Task: estimate the r²SCAN result for PtCuAl3 (space group P3m1).
Answer: bulk modulus 138 GPa

In the lab, Mg (P63/mmc) shows a bulk modulus of 36.9 GPa (hexagonal, single crystal, 0 K, Reuss value from single-crystal elastic constants).
Q: What does GGA-PBEsol give for hcp magnesium (space group P63/mmc)?
A: The bulk modulus is 38 GPa.

Task: estimate the LDA result for B2NP (space group Cm).
Answer: bulk modulus 196 GPa

Q: What does GGA-PBEsol give for antifluorite Rb2S (space group Fm-3m) (+0.8% biaxial strain in the (001) plane)?
A: The bulk modulus is 17 GPa.

Q: What does GGA-PBEsol give for MgZnO2 (space group R3m) (-0.75% biaxial strain in the (0001) plane)?
A: The bulk modulus is 138 GPa.

Q: What does PET-MAD-S 1.6 (machine-learned potential) give for Sr3CaS4 (space group Pm-3m)?
A: The bulk modulus is 55 GPa.

Experimentally, BAs (cubic, F-43m) at ambient pressure has a bulk modulus of 142 GPa (single crystal).
Task: estimate the GGA-PBEsol result for cubic boron arsenide (space group F-43m) (at 16 GPa).
Answer: bulk modulus 203 GPa

As measured, CsH (Fm-3m) has a bulk modulus of 7.6 GPa (X-ray diffraction).
Task: estimate the GGA-PBEsol result for rock-salt CsH (space group Fm-3m).
Answer: bulk modulus 10 GPa

In the lab, LaH2 (Fm-3m) shows a bulk modulus of 66.7 GPa (at room temperature, by high-pressure x-ray diffraction).
Q: What does PBE+D3(BJ) give for fluorite-type lanthanum dihydride (space group Fm-3m)?
A: The bulk modulus is 66 GPa.

Task: estimate the GGA-PBEsol result for B2 MgRh.
Answer: bulk modulus 129 GPa

Q: What does PET-OMAD-S (machine-learned potential) give for ScTi3Ru4 (space group Im-3m)?
A: The bulk modulus is 190 GPa.

Task: estimate the PET-OMat-S (machine-learned potential) result for VGeSi (space group P4/nmm).
Answer: bulk modulus 144 GPa